Calculations on tetragonal Ga2SbAs (P-4m2, no. 115) (3 + 3 superlattice) with PET-OMAD-S (machine-learned potential) yield a Θ_D (elastic) of 265.9 K.
With MACE-MPA-0 (machine-learned potential), we obtain for ThZn2 (P6/mmm) a volume of 21.3 Å3/atom. Experiment gives it a volume of 21.71 Å³/atom (diffraction).
With PBE+D3(BJ), we obtain for a nanosheet of Bi2Te2S a heat of formation of -0.25 eV/atom.
Calculations on trigonal SnGeS2Se2 (P3m1, no. 156) (2 + 2 superlattice) with PET-MAD-S 1.6+D3(BJ) (machine-learned potential) yield a single-crystal elastic constant C44 of 9.21 GPa and a Poisson's ratio from the Hill-averaged bulk and shear moduli of 0.289.